| Formula | Symmetry | System | Functional | Cell volume per atom [A^3/atom] | observed |
|---|---|---|---|---|---|
| tetragonal VGaCo2 | P4/mmm | - | PBEsol | 11.5 | VGaCo2 (Fm-3m): volume = 12.08 Å³/atom (diffraction) |
| cubic ZrAgIn | F-43m | - | HSE06 | 22.5 | - |
| pyrochlore Lu2V2O7 | Fd-3m | under 12 GPa | MACE-MPA-0 (machine-learned potential) | 10.7 | - |
| tetragonal CuIn2BiSe2 | I-4m2 | - | SOGGA | 27.9 | - |
| trigonal TaNbSi2C4 | P3m1 | (10-10) biaxial strain, ε = -3% | TM | 11.6 | - |
| cubic Cs4KRb3Te4 | P-43m | - | r2SCAN | 55.7 | - |
| 2H-stannic sulfide | - | +1.6% [11-20] uniaxial strain | rev-vdW-DF2 | 23.2 | - |
| tetragonal TiCuAg | I4mm | - | r2SCAN | 15.1 | - |
| orthorhombic VW | Cmmm | - | SOGGA11 | 15.1 | - |
| trigonal SrGaPO | P3m1 | - | PBEsol+D3(BJ) | 19.0 | - |
| rhombohedral AuSbSe2 | R-3m | - | r2SCAN | 23.1 | - |
| tetragonal AlB2N2P | I-4m2 | +1.5% [001] uniaxial strain | PBEsol | 9.4 | - |
| tetragonal MnOsAl | P4/nmm | - | r2SCAN | 12.5 | - |
| Hf2GeN | P63/mmc | - | r2SCAN-L | 15.2 | - |
| tetragonal Ca3SbBrCl2 | P4/mmm | - | rVV10 | 30.9 | - |
| cubic CdLa3O | Pm-3m | - | OFR2 | 25.4 | - |
| tetragonal Ba2TaSnO6 | P4/mmm | - | r2SCAN | 14.5 | - |
| monoclinic Sr2ThCu2S5 | C2/m | - | rev-vdW-DF2 | 22.0 | - |
| Bi2Se3 | P21/m | - | BLYP | 37.3 | Bi2Se3 (R-3m): volume = 28.38 Å³/atom (diffraction) |
| trigonal Sn2Ge5Si | P3m1 | -1.5% [0001] uniaxial strain | HISS | 24.7 | - |
| monoclinic Li2Mg2InGaO6 | C2 | - | PBEsol | 9.6 | - |
| L12 ZrIr3 | - | - | rMS-RPBEl | 15.3 | volume = 15.33 Å³/atom (diffraction) |
| rhombohedral CuSc2O | R3m | (0001) biaxial strain, ε = +3% | LDA+U | 14.1 | - |
| BaPdTe2O6 | C2/c | - | r2SCAN | 18.4 | - |